Calculations on the scandium bromide ScBr [R-3m] with r²SCAN+D4 yield a volume of 26.1 Å^3/atom.

With r2SCAN, we obtain for the neodymium telluride Nd3Te4 [I4/mmm] a volume of 36.1 Å^3/atom. In the lab, Nd3Te4 (I-43d) shows a volume of 29.95 Å³/atom (diffraction).